Computed values

crystal, space group, case, method, volume [Å³ per atom], lab value
ZnO, P63mc, +1% biaxial strain in the (11-20) plane, r2SCAN, 11.9, -
cubic CaGeO3 perovskite, Pm-3m, -, HISS, 10.2, CaGeO3 (Pnma): volume = 10.32 Å³/atom (diffraction)
ordered GaTe0.5Se0.5, P-6m2, -, LDA, 26.0, -
Zr5Li, P4/mmm, -, MACE-MPA-0 (machine-learned potential), 22.4, -
gallium monoarsenide, P4_2/mnm, +3.6% biaxial strain in the (001) plane, r2SCAN+D4, 25.1, unstrained GaAs (F-43m): volume = 22.59 Å³/atom (diffraction)
Cd5Ag, P-6m2, -, vdW-DF, 22.8, -
Ba4LiAg3P4, Imm2, -, HSE06, 26.0, -
La4CuIn3, Pmm2, +1% uniaxial strain along [010], r2SCAN+D3(BJ), 30.5, -
ZrVRu2, P4/mmm, -, SCAN+rVV10, 15.1, -
HfRuAl2, F-43m, -, PET-OMAD-S (machine-learned potential), 15.6, -
GaAl2N3, I-4m2, +1.6% uniaxial strain along [100], r2SCAN, 10.8, -
Mg2Cd5S7, R3m, -, HSE06, 24.7, -
SrNb2Cu2, I4/mmm, -, r2SCAN+SOC, 20.0, -
Mg2BiPO6, Cmcm, -, PBEsol, 12.3, Mg2BiPO6 (Pnma): volume = 12.25 Å³/atom (diffraction)
laitakarite (Bi4Se3), R-3m, -, vdW-DF3-opt1, 30.0, volume = 30.08 Å³/atom (diffraction)
SrMg2Bi2, I4/mmm, +1% biaxial strain in the (001) plane, SevenNet-l3i5+D3(BJ) (machine-learned potential), 30.9, -